DFT results

HfPdGe (space group P21/m) by r2SCAN => net moment 0.00 μB/atom
antiperovskite Sm3TlC by r2SCAN (remark: 4f moments left out) => net moment 0.00 μB/atom
CsMoCl4 (space group P4/mmm) by r2SCAN+U+rVV10 => net moment 0.00 μB/atom
Ca2TiO4 (space group I4/mmm) by r2SCAN+rVV10 => net moment 0.00 μB/atom
Cs2NaInH6 (space group Fm-3m) by r2SCANh => net moment 0.00 μB/atom
CaLaRu4 (space group F-43m) by PBE => net moment 0.23 μB/atom
Fe3Se4 (space group Pmm2) by r2SCAN => net moment 0.00 μB/atom; vs lab value: Fe3Se4 (C2/m): saturation moment per atom 0.09857 μB (experimental value quoted from Adachi 1961)
GdRu3B2 (space group P6/mmm) by PBE => net moment 1.13 μB/atom
AcFe2P2 (space group I4/mmm) by r2SCAN+rVV10 => net moment 0.00 μB/atom
CsCuHgS2 (space group I-4m2) by r2SCAN => net moment 0.00 μB/atom
NiGaO(AsO4) (space group C2/c) by r2SCAN+U => net moment 0.00 μB/atom
Fe2BeB2 (space group Cmmm) by r2SCAN => net moment 0.00 μB/atom
Rb2PtC2 (space group P-3m1) by r2SCAN => net moment 0.00 μB/atom
BaCaF4 (space group I41/amd) by PBE => net moment 0.00 μB/atom
NaTl2 (space group Fd-3m) by r2SCAN => net moment 0.00 μB/atom
GeSiO4 (space group P3121) by PBE => net moment 0.00 μB/atom
TlAuSe (space group Cmme) by r2SCAN+rVV10 => net moment 0.00 μB/atom
YMgPd2 (space group Fm-3m) by r2SCAN => net moment 0.00 μB/atom
LaFe4B4 (space group P42/n) by r2SCAN => net moment 0.00 μB/atom
TlSbO2 (space group P4mm) by rev-vdW-DF2 => net moment 0.00 μB/atom
Cs2NiBr6 (space group Fm-3m) by r2SCAN+rVV10 => net moment 0.00 μB/atom
Pt2Te3Se (space group P-3m1) by r2SCAN+rVV10 => net moment 0.00 μB/atom
SmTbMn2O6 (space group P21/m) by r2SCAN+U+rVV10 (remark: 4f moments left out) => net moment 0.80 μB/atom
NiCoFe4O8 (space group C2/m) by r2SCAN+U => net moment 0.36 μB/atom; vs lab value: Co0.5Ni0.5Fe2O4 (cubic spinel, Fd-3m): saturation moment per atom 0.3471 μB (nanostructure, 10 K, vibrating sample magnetometry)